{"compound": "Ba2CuTeO6", "space_group": "No. 139", "method": "hybrid DFT (HSE06)", "max. atomic moment [μB]": 0.77, "μ_0M_s [T]": 0.00, "energy advantage of parallel spin alignment over the best alternative arrangement [meV per magnetic atom]": -19}
{"compound": "V4SiSb2", "space_group": "No. 140", "method": "DFT (r2SCAN)", "max. atomic moment [μB]": 1.49, "μ_0M_s [T]": 0.00, "magnitude of the spin polarization at the Fermi level [%]": 0.00, "energy advantage of parallel spin alignment over the best alternative arrangement [meV per magnetic atom]": -89}
{"compound": "MnFeB2", "space_group": "No. 38", "method": "DFT (r2SCAN)", "max. atomic moment [μB]": 2.47, "μ_0M_s [T]": 1.55, "magnitude of the spin polarization at the Fermi level [%]": 19, "energy advantage of parallel spin alignment over the best alternative arrangement [meV per magnetic atom]": 43, "measured": "MnFeB2 (alloy, Pnma): saturation moment per atom 0.6816 μB (magnetometry)"}
{"compound": "Ag3Hf2F14", "space_group": "No. 12", "method": "DFT (r2SCAN)", "max. atomic moment [μB]": 0.62, "μ_0M_s [T]": 0.00, "energy advantage of parallel spin alignment over the best alternative arrangement [meV per magnetic atom]": -96}
{"compound": "FeBe3", "space_group": "No. 221", "method": "OFR2", "remark": "the magnetic order is undecided", "max. atomic moment [μB]": 1.63, "μ_0M_s [T]": 0.57, "magnitude of the spin polarization at the Fermi level [%]": 43}
{"compound": "epsilon-Fe5Al8", "method": "DFT (r2SCAN)", "max. atomic moment [μB]": 2.39, "μ_0M_s [T]": 0.00, "magnitude of the spin polarization at the Fermi level [%]": 0.00, "energy advantage of parallel spin alignment over the best alternative arrangement [meV per magnetic atom]": -31.1}
{"compound": "Ca2MnIr3", "space_group": "No. 166", "method": "DFT (r2SCAN)", "max. atomic moment [μB]": 3.61, "μ_0M_s [T]": 0.00, "magnitude of the spin polarization at the Fermi level [%]": 0.00, "energy advantage of parallel spin alignment over the best alternative arrangement [meV per magnetic atom]": -38}
{"compound": "Mn4FeGe3", "space_group": "No. 162", "method": "DFT (r2SCAN)", "max. atomic moment [μB]": 3.45, "μ_0M_s [T]": 1.58, "magnitude of the spin polarization at the Fermi level [%]": 15, "energy advantage of parallel spin alignment over the best alternative arrangement [meV per magnetic atom]": 90, "measured": "Mn0.8Fe0.2Ge0.6 (alloy, P63/mcm): saturation moment per atom 1.312 μB (Sucksmith balance)"}
{"compound": "Fe7Co4Ga", "space_group": "No. 2", "method": "DFT (r2SCAN)", "max. atomic moment [μB]": 2.94, "μ_0M_s [T]": 2.20, "magnitude of the spin polarization at the Fermi level [%]": 32, "energy advantage of parallel spin alignment over the best alternative arrangement [meV per magnetic atom]": 120}
{"compound": "manganese bismuth telluride", "space_group": "No. 166", "method": "r2SCAN+rVV10", "max. atomic moment [μB]": 4.47, "μ_0M_s [T]": 0.00, "energy advantage of parallel spin alignment over the best alternative arrangement [meV per magnetic atom]": -2, "measured": "ordered moment 4.04 μB (for Mn, 10 K, neutron powder diffraction)"}
{"compound": "Ag2ZnMnO4", "space_group": "No. 13", "method": "r2SCAN+U", "max. atomic moment [μB]": 2.71, "μ_0M_s [T]": 0.00, "energy advantage of parallel spin alignment over the best alternative arrangement [meV per magnetic atom]": -3}
{"compound": "Ca2RuIrO6", "space_group": "No. 14", "method": "DFT (r2SCAN)", "remark": "the magnetic order is undecided", "max. atomic moment [μB]": 1.32, "μ_0M_s [T]": 0.31, "magnitude of the spin polarization at the Fermi level [%]": 96, "energy advantage of parallel spin alignment over the best alternative arrangement [meV per magnetic atom]": 3}
{"compound": "CaLuMn4Si4", "space_group": "No. 123", "method": "DFT (r2SCAN)", "max. atomic moment [μB]": 3.25, "μ_0M_s [T]": 0.00, "magnitude of the spin polarization at the Fermi level [%]": 0.00, "energy advantage of parallel spin alignment over the best alternative arrangement [meV per magnetic atom]": -69}
{"compound": "Sr2Ti6O13", "space_group": "No. 12", "method": "DFT (r2SCAN)", "max. atomic moment [μB]": 0.26, "μ_0M_s [T]": 0.00, "energy advantage of parallel spin alignment over the best alternative arrangement [meV per magnetic atom]": -21}
{"compound": "Sr2BiRuO6", "space_group": "No. 12", "method": "DFT (r2SCAN)", "max. atomic moment [μB]": 1.60, "μ_0M_s [T]": 0.00, "energy advantage of parallel spin alignment over the best alternative arrangement [meV per magnetic atom]": -35}
{"compound": "FeVSbO6", "space_group": "No. 102", "method": "r2SCAN+U", "max. atomic moment [μB]": 4.01, "μ_0M_s [T]": 0.00, "energy advantage of parallel spin alignment over the best alternative arrangement [meV per magnetic atom]": -27}